HSE03 predicts that NbRu₂Zn (Immm) has a calculated electronic band gap of 0.0 eV.

HSE06 gives MgZr₃N₄ (I4/mmm) a calculated electronic band gap of 0.0 eV.

HSEsol predicts that Bi₂O₂Te (I4/mmm) has a calculated electronic band gap of 0.2 eV.

r²SCAN+rVV10 predicts that RbScF2Cl2 (P4/mmm) has a calculated electronic band gap of 4.9 eV.

HSE06 gives La₂GdAl₃F₁₈ (Immm) a calculated electronic band gap of 9.3 eV.

HISS gives Mg₅Au₄Ge (P4/mmm) a calculated electronic band gap of 0.0 eV.

PBEsol predicts that the (101) surface of Ca5Ag (P4/mmm) (11.0 Å film) has a calculated electronic band gap of 0.0 eV.

HISS predicts that a (010)-oriented M-GdNbO₄ surface (16.5 Å film) has a calculated electronic band gap of 5.6 eV. Experiment gives bulk GdNbO4 (monoclinic fergusonite, C2/c) a band gap of 4.93 eV (powder, UV-vis diffuse reflectance).